Simulation summary

At the r²SCAN+rVV10 level, ordered HgSe₀.₄Te₀.₆ (R3m) (remark: doubtful: it includes the strain energy of another functional's geometry) shows a formation energy of -0.16 eV/atom.
At the MACE-MPA-0 (machine-learned potential) level, Mo2CuRh (I4/mmm) (remark: without LO-TO splitting) shows a highest zone-center phonon of 210 cm-1.
According to r²SCAN, Mg2Sc2Pd (I4/mmm) has a volume of 21.2 Å³/atom.
At the SOGGA11 level, Ni₃CuN (Pm3̄m) (remark: without LO-TO splitting) shows a highest zone-center phonon of 521 cm-1.
According to GGA-PBEsol, wolframite-type gallium orthotantalate has a theoretical band gap of 3.51 eV. As measured, GaTaO4 (P2/c) has a band gap of 4.61 eV (powder, diffuse reflectance).
At the r²SCAN level, CsLiMnTe₂ (I4̄m2) (remark: not the ground state; without LO-TO splitting) shows a highest zone-center phonon of 312 cm-1.
According to r²SCAN, ordered In₀.₅Al₀.₅As₀.₅Sb₀.₅ (P222₁) has a volume of 28.7 Å³/atom.
At the HLE17 level, Sc₂CH₂ (P3̄m1) shows a density of states within about 0.2 eV of the Fermi level of 0.087 states/eV per atom.
According to GGA-PBEsol, Au₂PSe₄ (I4̄2m) has a lowest optical phonon at the zone centre (negative if imaginary) of 28.98 cm⁻¹.
At the HSE level, BaAu₂Sn₂ (I4/mmm) (remark: without LO-TO splitting) shows a highest zone-center phonon of 135 cm-1.
At the SG4 level, CsIF (I4/mmm) shows an elastic Debye temperature of 121.1 K.
At the r²SCAN level, Pb2ScTaO6 (P4/mmm) (remark: doubtful) shows a hole mass (harmonic mean over directions) of 0.520 m_e.
At the r²SCAN+D3(BJ) level, Sb3GaSe2S2Te2 (Cm) (remark: doubtful) shows a mean electronic relative permittivity of 15.44 and a long-wavelength refractive index (mean over directions) of 3.930.
At the optB88-vdW level, VPt2S3Se3 (P3m1) shows a magnetic moment of 0.13 μB/atom.
According to PBEsol+D3(BJ), Ba₂CaSeO₆ (Fm3̄m) has a formation energy of -2.37 eV/atom.
At the HISS level, TlInZnSiTe₄ (I222) (+1.5% uniaxial strain along [100], other dimensions held) shows a theoretical band gap of 0.73 eV.
At the HSE level, BaSrBiBr (R3̄m) shows a theoretical smallest direct gap of 2.273 eV.
According to GGA-PBEsol, YMo₂Si₂C (P4/mmm) has a volume of 15.3 Å³/atom.
At the GGA-PBEsol level, KMgSb (P4/nmm) (on the lattice of KCdSb) shows a theoretical band gap of 1.31 eV.
According to HSE, Nb₃Co (Pm3̄n) has a density of states within about 0.2 eV of the Fermi level of 0.458 states/eV per atom.
According to LDA+SOC, ordered Na₀.₅Li₀.₅TaS₂ (P3̄m1) (-1.5% biaxial strain in the (0001) plane) (remark: without LO-TO splitting) has a highest zone-center phonon of 443 cm-1.
According to SCAN+rVV10, SrGe₅Te₆ (C2/m) (remark: doubtful: it includes the strain energy of another functional's geometry) has a formation energy of -0.28 eV/atom.
At the DFT-LDA level, ordered AlP₀.₄As₀.₄Sb₀.₂ (R3m) (at 3 GPa) (remark: doubtful: the gap is so narrow that the bands may be crossed or inverted) shows a theoretical smallest direct gap of 0.811 eV.
According to r²SCAN, ordered Mg₀.₂₅Zn₀.₇₅SiAs₂ (P1) has a theoretical smallest direct gap of 1.481 eV.
At the MS1 level, LuAlTa₂O₈ (Cmmm) shows an electron effective mass of 1.28 m_e.
According to WC, NbAlCo4 (F-43m) has a magnetic moment of 0.00 μB/atom.
According to HSE, low-pressure magnesium boronitride has a theoretical band gap of 2.52 eV.
According to HSE, Ga₄BP₅ (I4̄) has a theoretical smallest direct gap of 2.724 eV.
At the EAM (force field) level, Mg₄Pd₃AuAl₂ (C2) (remark: doubtful: it relaxed to a cell whose proportions differ from the given one's by over 8%) shows a highest zone-centre vibration of the computed cell of 305.7 cm⁻¹ and an energy of mixing from Mg2Pd2Al and Mg2Au2Al in the Immm structure of -1.920 meV/atom.
At the HSE level, HfCuGa₂ (P4/mmm) shows an elastic constant C13 of 77.14 GPa, an elastic constant C33 of 213.7 GPa, an elastic constant C44 of 84.38 GPa, a Poisson's ratio (Hill average) of 0.246, a longitudinal speed of sound in a polycrystal of 4.683 km/s and a transverse speed of sound in a polycrystal of 2.716 km/s.
According to rSCAN, PtAl₆Si₂ (P6̄2m) (remark: doubtful: it includes the strain energy of another functional's geometry) has a formation energy of -0.26 eV/atom.
According to PET-MAD-S 1.6 (machine-learned potential), Ca₂Cu₃Si (R3̄m) (remark: without LO-TO splitting) has a highest zone-center phonon of 269 cm-1.